Co5 Pd2 Pt3 (space group P2/m), AFM, alternating (010) planes; DFT-PBEsol; theoretical VBM–CBM gap 0.00 eV
Co2 Fe3 Ni1 (space group P4/mmm), +5.4% shear, axes [100] and [001]; WC; theoretical VBM–CBM gap 0.00 eV
Ge2 O8 Si1 Sn1 (space group Cmm2); DFT (LDA); directionally averaged hole effective mass (harmonic mean) 1.311 m_e; G_H 137.9 GPa; Young's modulus (Voigt–Reuss–Hill average) 350.2 GPa
Ta2O5 (space group Pmmn), +0.75% biaxial strain in the (001) plane; DFT-PBE; theoretical minimum vertical band gap 2.552 eV; vs experiment: unstrained Ta2O5 (Amm2): band gap 4.0 eV (powder, diffuse reflectance)
LiC6 (space group P6/mmm), -1.5% biaxial strain in the (0001) plane; PET-OMAD-S (machine-learned potential); lowest ω_opt(Γ) (< 0 if imaginary) 219.7 1/cm
Br4 Cl1 K5 (space group I4/mmm); PBEsol+D3; m_e* 0.39 m_e
AgGaTe2 (space group R3m); DFT-PBE; density 5.566 g/cm3; mean nearest-neighbor separation 2.682 Å; lattice constant a 4.530 Å; lattice parameter c 21.79 Å; average Ga-site bond length (4 nearest neighbors) 2.766 Å; vs experiment: AgGaTe2 (chalcopyrite, I-42d): density 6.05 g/cm³ (X-ray)
Ag2 Y1 (space group P6/mmm); MACE-MPA-0 (machine-learned potential); G_H 17.36 GPa; Young's modulus (Voigt–Reuss–Hill average) 47.20 GPa; stiffness matrix element C11 104.8 GPa; stiffness matrix element C12 72.55 GPa; stiffness matrix element C13 39.08 GPa; stiffness matrix element C33 52.17 GPa
WReSe4, sheet, +3.6% biaxial strain in its plane; DFT (LDA); theoretical VBM–CBM gap 0.00 eV
MgGeAs2 (space group Pna21); r2SCAN+D3(BJ) (remark: without LO-TO splitting); ω_max(Γ) 304 1/cm
ScCu3In2O6 (space group C2/m), +1.6% biaxial strain in the (001) plane; DFT-PBEsol; atomic volume 13.7 Å3/atom
Bi1 Ca1 Na3 Se4 (space group P-43m); SevenNet-l3i5 (machine-learned potential); formation energy -0.85 eV atom⁻¹
NbGeO4 (space group P2/c); DFT-PBEsol; average Ge-site bond length (7 nearest neighbors) 2.056 Å
Mg1 O3 Ta1 (space group Pm-3m); DFT-PBE; lowest ω_opt(Γ) (< 0 if imaginary) -175.9 1/cm
AuBe5-type HfNi5, uniaxial strain ε = +1.5% along [110]; DFT-PBE; density 10.47 g/cm3; mean nearest-neighbor separation 2.479 Å; shortest center-to-vertex distance in the Ni coordination polyhedron 2.341 Å; distance from nickel to the furthest atom in its first coordination sphere 2.914 Å; average lateral strain -0.428 %
Ag1 Al1 S1 Se1 (space group R3m), ε_biax = -3% in the (0001) plane; HSEsol; theoretical VBM–CBM gap 0.70 eV
Cd2 Pb1 S3 (space group Imm2); DFT-HSE06; theoretical minimum vertical band gap 2.612 eV
CdZnSSe (space group P3m1); MACE-MPA-0 (machine-learned potential); G_H 20.42 GPa; Young's modulus (Voigt–Reuss–Hill average) 54.34 GPa; stiffness matrix element C11 80.35 GPa; stiffness matrix element C12 42.13 GPa; stiffness matrix element C13 33.31 GPa; stiffness matrix element C33 103.1 GPa
butter of arsenic (AsCl3) (space group P212121), uniaxial strain ε = -2% along [001]; rev-vdW-DF2; atomic volume 27.5 Å3/atom
CdMnTe2 (space group Cm), +1.2% uniaxial strain along [010]; DFT-PBEsol; distance from manganese to the furthest atom in its first coordination sphere 2.711 Å; average lateral strain -0.444 %
Ga1 N3 Sc1 Y1 (space group P3m1), +1.5% (0001) biaxial strain, out-of-plane dimension fixed; DFT-PBE; theoretical minimum vertical band gap 1.891 eV
Mg1 O2 Zn1 (space group R-3m), +2% (0001) biaxial strain, out-of-plane dimension fixed; DFT-PBE; mean nearest-neighbor separation 2.164 Å; shortest center-to-vertex distance in the Mg coordination polyhedron 2.153 Å; distance from magnesium to the furthest atom in its first coordination sphere 2.153 Å
NaZn2Al2 (space group I4/mmm), +3.6% shear strain between [001] and [110]; DFT (LDA); electronic density of states near the Fermi level (within about 0.2 eV) 0.368 states/eV per atom; strain energy 2.416 meV per atom; σ_shear 1.103 GPa
Pd2Au (space group Immm), +4.5% shear strain between [100] and [010]; DFT-PBEsol; electronic density of states near the Fermi level (within about 0.2 eV) 1.317 states/eV per atom; strain energy 7.699 meV per atom; σ_shear 3.586 GPa